Computed values

TaNbC2 in R-3m, neutral Ta vacancy, 28-atom cell, from the pure elements by DFT (PBEsol) -> defect formation energy 4.56 eV
GeNi₂Si in Pmc2₁, (010) slab, 17.3-Å-thick slab by DFT (PBEsol) (remark: doubtful: it includes the strain energy of another functional's geometry) -> surface energy 2.22 J/m2
GeSb2STe3, sheet by HSE06 hybrid DFT -> computed band gap 0.46 eV
Sn2Si3Ge5 in Cm, Ga substituting for Si (site 2 of 3), 1 in 9 by DFT (PBE) -> lattice constant a 7.175 Å, lattice constant b 4.148 Å, lattice constant c 17.06 Å, mean distance from the doped site to its 4 nearest neighbours 2.513 Å, change in volume per atom 0.260 %
TiVO4 in Cmmm, (100) surface, 6.5 Å film by PET-OMat-S (machine-learned potential) -> surface energy 0.24 J/m2
AlIn2GaTeSe3 in Cm by DFT-LDA (remark: doubtful: it includes the strain energy of another functional's geometry) -> energy of formation -0.46 eV/atom
Ga₃Y in P6₃/mmc by DFT (PBE) (remark: doubtful) -> density of states within about 0.2 eV of the Fermi level 0.236 states/eV per atom
HfPb₂S₆Zr in Pmc2₁ by DFT-LDA -> energy of formation -1.27 eV/atom
Cd2P3I in C2/c, (001) surface, 11.1 Å film by DFT (PBEsol) -> mean distance to the nearest neighbour 2.463 Å, distance between the film's outermost nuclei 10.16 Å, shortest distance between two atoms 2.160 Å
zincblende AlP in F4̄3m by PET-MAD-S 1.6 (machine-learned potential) -> volume 20.5 Å³/atom
KNaTe in Pnma by DFT (PBE) -> volume 34.8 Å³/atom; vs experimental value: volume 33.78 Å³/atom (diffraction)
Hf₃S₄Se₄Zr in P3m1, two-dimensional (2D) nanosheet, 2-layer by PBE+D3(BJ) -> electron affinity 5.12 eV